First-principles data

RbFeAlF6 [Imma, #74] by PBE+U → formation enthalpy -3.33 eV per atom
SrAl2S4 [I422, #97] by LDA → lowest ω_opt(Γ) (< 0 if imaginary) 59.13 cm^-1
Mg2CdGeO4 [Cm] by rev-vdW-DF2 → theoretical bandgap 0.31 eV
C6H4BClF3AsO2 [C2/c, #15] by HSE06+D3 → volume per atom 14.1 Å³/atom
ZnSc4As4S [R3m, #160], uniaxial strain ε = -0.5% along [11-20] by MACE-MPA-0+D3(BJ) (machine-learned potential) → elastic strain energy -0.097 meV/atom, uniaxial tensile stress (negative in compression) 0.048 GPa
α-Pt2Si, uniaxial strain ε = -1% along [110] by rMS-RPBEl → theoretical bandgap 0.00 eV
Sc2Fe2CSn2 [C2/m, #12], ferromagnetic order by MVS → theoretical bandgap 0.00 eV
Nb4MnCrB4 [P4/m] by HSE06 → theoretical bandgap 0.00 eV
Hf6ZrTiN2 [P4/mmm], P4/mmm order with 33% unlike pairs by HSE06 (remark: doubtful: it includes the strain energy of another functional's geometry) → relative energy vs. Fm-3m ordering -9.108 meV/atom
MgTiIrGa [F-43m] by SCAN → volume per atom 14.7 Å³/atom
ordered Si2Se2.5S0.5 [C2/m, #12] by MACE-MPA-0 (machine-learned potential) (remark: doubtful: it relaxed to a cell whose proportions differ from the given one's by over 8%) → Hill shear modulus 21.21 GPa, Hill-averaged Young's modulus 51.87 GPa, Poisson's ratio (Hill) 0.223, polycrystalline longitudinal elastic wave velocity v_l 3.797 km/s, transverse sound velocity v_t of the polycrystalline aggregate 2.268 km/s, Θ_D (elastic) 267.9 K
Y6WO12 [R-3, #148], uniaxial strain ε = +1% along [0001] by PBEsol → theoretical bandgap 3.04 eV
Sc2Se3 [Fddd, #70] by GLLB-SC → theoretical E_g^dir 1.730 eV; vs measured: band gap = 2.13 eV
InTe [Fm-3m, #225], uniaxial strain ε = -1% along [110] by PBEsol → theoretical bandgap 0.00 eV; vs measured: unstrained InTe (I4/mcm): band gap = 0.22 eV (polycrystal, optical absorption)
Ba2MnP2O8 [C2/m, #12], -1.6% isotropic strain within the (001) plane by r²SCAN → magnetic moment 0.38 μ_B/atom
ScAgCd2 [Fm-3m, #225] by MS0 → formation enthalpy -0.28 eV per atom
Sc6CrIr5 [Immm, #71], at p = 6 GPa by BLYP → electronic density of states near the Fermi level (within about 0.4 eV) 0.536 states/eV per atom, near-E_F spin polarization -29.39 %, highest spin moment of any atom 2.906 μB
wolframite-type ScTaO4 by TM → harmonic average of the effective mass of holes over crystal directions 3.141 mₑ
Na2HgMnCl6 [R3], spins alternating (10-11) planes by r²SCAN → magnetic moment 0.00 μ_B/atom
Sr4AuIn3 [Pmm2] by PBEsol (remark: doubtful: it relaxed to a cell whose proportions differ from the given one's by over 8%; without LO-TO splitting) → highest optical phonon frequency at Γ 143 cm^-1
NiW [Pm-3m] by r²SCAN → formation enthalpy 0.40 eV per atom
ThCr2Si2-type BaPd2As2 [I4/mmm, #139], at p = 4.5 GPa by HSE12s → theoretical bandgap 0.00 eV; vs measured: BaPd2As2 (I4/mmm) at ambient pressure: band gap = 0 eV (a metal, no gap)
CS2 [Cmce, #64], at p = 0.5 GPa by r²SCAN+D4 → volume per atom 24.3 Å³/atom
YNiGe2 [Cmcm, #63] by r²SCAN → volume per atom 17.6 Å³/atom